scheelite-type YVO4 by revPBE -> calculated smallest direct gap 2.728 eV; vs lab value: YVO4 (I41/amd): band gap 3.5 eV (host of activated phosphor)
ordered InCl0.5Br0.5 (space group #38), freestanding sheet, 2-layer stack by HSE06@PBE -> calculated smallest direct gap 2.075 eV
Co1 Ga1 Na2 O4 (space group #12), (010)-oriented surface, 5.9 Å thick film by HSE06 -> calculated smallest direct gap 3.019 eV
diamond cubic Si (space group Fd-3m), (111) surface, 12.6 Å film, hydrogen-capped by revTPSS -> calculated smallest direct gap 1.770 eV; vs lab value: bulk Si (diamond, Fd-3m): smallest direct gap 3.4 eV (approximate)
B3 In1 P2 Sb2 (space group #160), (11-20)-oriented surface, 9.3 Å thick film by PBE+D3(BJ) -> calculated smallest direct gap 0.637 eV
Zn3SSe2 (space group Cmc21), (100) surface, 11.7 Å film by r2SCAN -> calculated smallest direct gap 2.648 eV
SnS2 (space group Fd-3m), (001) surface, 10.5 Å film by LDA -> calculated smallest direct gap 0.718 eV; vs lab value: bulk SnS2 (CdI2 type, P-3m1): smallest direct gap 2.88 eV (single crystal, forbidden direct transitions, optical absorption)
ordered Cd0.5Hg0.5Se (space group #156), (11-20)-oriented surface, 6.6 Å thick film by r²SCAN+D4 -> calculated smallest direct gap 1.640 eV
ordered Ba0.5Sr0.5O (space group #166), (11-20)-oriented surface, 9.6 Å thick film by HSE06@PBE -> calculated smallest direct gap 2.795 eV
ordered Cd0.5Zn0.5Se (space group #156), (11-20)-oriented surface, 8.4 Å thick film by PBE0@PBE -> calculated smallest direct gap 3.237 eV; vs lab value: bulk Cd0.5Zn0.5Se (alloy, F-43m): band gap 2.1 eV (experimental value quoted from Adachi's 2009 compilation)
Li2 N2 Sn1 (space group #164), (11-20)-oriented surface, 6.5 Å thick film by PBE+D3(BJ) -> calculated smallest direct gap 0.941 eV
ordered Zn0.5Hg0.5Se0.5Te0.5 (space group #160), (11-20)-oriented surface, 4.3 Å thick film by r2SCAN -> calculated smallest direct gap 2.120 eV
Ag1 Cu1 In2 S4 (space group #82) by HSE06 -> calculated smallest direct gap 1.236 eV
La1 Nb1 O8 Si2 (space group #119), (100)-oriented surface, 6.9 Å thick film by PBEsol -> calculated smallest direct gap 2.696 eV
ordered GeS0.2Te0.8 (space group #8), (010)-oriented surface, 8.3 Å thick film by HSE06@PBE -> calculated smallest direct gap 1.338 eV
ordered W0.5Mo0.5Te2 (space group #51), freestanding sheet, 1-layer by vdW-DF2 -> calculated smallest direct gap 0.785 eV
A-type Sc2O3, (0001)-oriented surface, 16.6 Å thick film by HSE06 -> calculated smallest direct gap 5.678 eV; vs lab value: bulk Sc2O3 (bixbyite, Ia-3): band gap 6.3 eV
zinc-blende SiGe (space group F-43m), (110) surface, 9.8 Å film, hydrogen-capped by HSE06@PBE -> calculated smallest direct gap 1.745 eV
cubic InN, (110)-oriented surface, 5.4 Å thick film by PBE -> calculated smallest direct gap 0.764 eV; vs lab value: bulk InN (zincblende, F-43m): band gap 0.61 eV (direct)
ordered PbS0.8Te0.2 (space group #12), (010)-oriented surface, 4.3 Å thick film by HSE06 -> calculated smallest direct gap 2.252 eV
Sb2 Te3 (space group #166), freestanding sheet, 3-layer stack by HSE06 -> calculated smallest direct gap 0.431 eV
Si2N2O, (110) film, about 14 Å thick, with Sb for the outermost N by r2SCAN -> calculated smallest direct gap 1.997 eV
γ-InSe (space group #160) by PBE+D3(BJ) -> calculated smallest direct gap 0.296 eV; vs lab value: smallest direct gap 1.35 eV (rhombohedral)
Ge1 N2 Zn1 (space group #160), (11-20)-oriented surface, 9.7 Å thick film by r2SCAN -> calculated smallest direct gap 0.536 eV; vs lab value: bulk Ge1 N2 Zn1 (Pna21): band gap 3.3 eV (approximate value)